DFT results

Q: What does PBEsol give for a neutral V<sub>Si</sub> center (site 5 of 5) in GeSi<sub>5</sub>C<sub>5</sub>Sn (Cm, No. 8) (36-atom cell)?
A: The density of states within about 0.4 eV of the Fermi energy is 0.041 states/eV per atom.

Q: What does HSE06 give for a film with its surfaces parallel to the (11-20) planes of CrNaSe<sub>2</sub> (about 8 Å thick (on the ordered crystal's own axes), with Hg for the outermost Na)?
A: The calculated band-gap energy is 0.76 eV.

Task: estimate the PBE+D3(BJ) result for a neutral Sn-on-S antisite (site 2 of 3) in Sn2S3Te (P3m1) (24-atom cell).
Answer: mean outward displacement of first-shell atoms from the defect site -0.033 Å and largest host-atom relaxation distance 0.311 Å

Q: What does SevenNet-0 (machine-learned potential) give for the (010) face of AlMnVB<sub>2</sub> (Amm2, No. 38) (8.7 Å film)?
A: The surface energy σ is 2.58 J/m2.

Q: What does PBEsol give for a neutral S vacancy (next to 3 Cd and 1 Hg) in MgCdHgS3 (P3m1) (24-atom cell)?
A: The calculated largest energy gap near the Fermi level is 1.241 eV and the calculated ε(lowest unoccupied) − ε(highest occupied) is 1.241 eV.

Task: estimate the HSEsol result for the (010) surface of Sn2Sb2Se5 (Cm) (5.9 Å film).
Answer: calculated band-gap energy 1.79 eV

Task: estimate the HSE06 result for a 2D sheet of Bi<sub>5</sub>SbTe<sub>3</sub>Se<sub>6</sub> (remark: doubtful).
Answer: conduction band minimum below the vacuum level 4.66 eV

Q: What does PBE+D3(BJ) give for InLiBr<sub>2</sub>I<sub>2</sub> (P2/m, No. 10)?
A: The lattice constant a is 6.644 Å, the cell length b is 4.086 Å, the length of lattice vector c is 6.861 Å, the calculated density is 4.809 g/cm^3, the average nearest-neighbor distance ⟨d<sub>NN</sub>⟩ is 2.772 Å and the conventional unit-cell parameter β is 97.07 °.

Q: What does r2SCAN+rVV10 give for the (0001) surface of CaMg2Sb2 (P-3m1) (22.4 Å film)?
A: The ionization potential is 4.03 eV.

Task: estimate the PBEsol result for Zn<sub>2</sub>MgS<sub>3</sub> (P3m1, No. 156).
Answer: lattice constant a 3.848 Å and length of lattice vector c 18.98 Å

Q: What does PBEsol give for a neutral Si-on-S antisite in tetragonal SiS2 (I-42d) (24-atom cell)?
A: The mean outward displacement of first-shell atoms from the defect site is -0.012 Å and the largest host-atom relaxation distance is 0.190 Å.

Task: estimate the optB88-vdW result for Ba2LaRuO6 (R-3).
Answer: max. atomic spin moment m<sub>s</sub> 1.883 μB
Experimentally, Ba2LaRuO6 (P-1) has an ordered moment of 1.96 μB (powder, for Ru, neutron diffraction).